At the DFT (LDA) level, NiSi₂ (Fm3̄m, #225) shows a bulk modulus B_0 of 166 GPa. At the SevenNet-l3i5 (machine-learned potential) level, Ir₃AgCu₄ (Pmm2, #25) shows a formation energy of 0.20 eV/atom. At the DFT-r2SCAN level, Li₂SiS₃ (Cmc2₁, #36) shows a formation energy of -1.23 eV/atom. At the DFT-PBEsol level, CoTi₂S₄ (C2/m, #12) (P = 2 GPa) shows a D(E) averaged from about 0.2 eV below to about 0.2 eV above E_F of 0.562 states/eV per atom. According to MACE-MPA-0 (machine-learned potential), MnCoPd₂Fe₈ (I4mm, #107) has a formation energy of 0.03 eV/atom. According to PET-OMAD-S (machine-learned potential), Cu₁₂Zn₃Sn (P4/mmm, #123) has a formation energy of -0.05 eV/atom. At the DFT (LDA) level, MgMoN2 (P63/mmc) (-0.5% uniaxial strain along [11-20]) shows a cell volume per atom of 9.3 Å^3/atom. Experimentally, unstrained MgMoN2 (P63/mmc) has a volume of 9.68 Å³/atom (298 K, diffraction). At the GAM level, PtCu₅Ti₄ (P3m1, #156) (remark: doubtful: it includes the strain energy of another functional's geometry) shows a formation energy of 0.11 eV/atom. According to PBEsol+SOC, ScAl₂Ga₆ (P6/mmm, #191) (remark: doubtful: the k-mesh, or the interpolation on it, may be too coarse) has a D(E) averaged from about 0.2 eV below to about 0.2 eV above E_F of 0.398 states/eV per atom. According to rev-vdW-DF2, Li₄NI (P4/nmm, #129) has a cell volume per atom of 21.5 Å^3/atom. According to MACE-MPA-0 (machine-learned potential), ReFeCoGe (F4̄3m, #216) (remark: without LO-TO splitting) has a highest-frequency Γ mode without LO–TO splitting of 180 cm⁻¹. At the PET-OMAD-S (machine-learned potential) level, CdHgZn₆Te₈ (Cm, #8) (ε = +3% along [010], all other strain components zero) shows a strain energy per atom of 5.713 meV per atom and a stress along the uniaxial loading direction (positive for tension) of 1.999 GPa. At the SevenNet-0 (machine-learned potential) level, Co3Ag4Cu5 (P3m1) shows a formation energy of 0.17 eV/atom. According to LDA (VWN), TiNi₂Sb (Fm3̄m, #225) (using the ZrNi₂Sb cell parameters) has a D(E) averaged from about 0.2 eV below to about 0.2 eV above E_F of 0.609 states/eV per atom, a Fermi-surface average of v_F of 3.700 10⁵ m/s and a maximum local spin moment of 0.000 μB. At the DFT-PBEsol level, Sc₄CoNi₃ (Pmm2, #25) shows a formation energy of -0.42 eV/atom. According to DFT-PBEsol, Ga₄AlSb₅ (Cm, #8) ((112̄0) in-plane biaxial strain of +1.6%) has a strain energy per atom of 4.657 meV per atom and a direction-averaged in-plane stress σ_ip (positive for tension) of 1.663 GPa. According to DFT-r2SCAN, MgFeO₂ (P4/mmm, #123) has a total magnetic moment per atom of 1.00 Bohr magnetons per atom. According to r2SCAN+rVV10, C4H12Cl2CoN20 (P4nc) (at 16 GPa) has a cell volume per atom of 7.5 Å^3/atom. Experimentally, C4H12Cl2CoN20 (P4nc) at ambient pressure has a volume of 10.23 Å³/atom (153 K, diffraction). According to BLYP, MAX-phase Ti₂AlN ((112̄0) in-plane biaxial strain of +0.75%) has a D(E) averaged from about 0.2 eV below to about 0.2 eV above E_F of 0.480 states/eV per atom. According to DFT-PBEsol, NbZr₃Se₅Te₃ (P3m1, #156) (using the NbMo₃Se₅Te₃ cell parameters) has a D(E) averaged from about 0.4 eV below to about 0.4 eV above E_F of 0.746 states/eV per atom. According to DFT-PBEsol, FeCo₂Ni₉ (P4/mmm, #123) has a total magnetic moment per atom of 0.95 Bohr magnetons per atom. According to HSE12s, Fe₄O₅ (Cmcm, #63) (remark: not the ground state) has a total magnetic moment per atom of 2.00 Bohr magnetons per atom. According to TASK, CsRbLi₂Cd₂Te₄ (C222, #21) has a reciprocal of the direction-averaged inverse hole effective mass of 0.597 m_e. At the DFT-r2SCAN level, Fe₆GaAl (P4/mmm, #123) shows a bulk modulus B_0 of 171 GPa.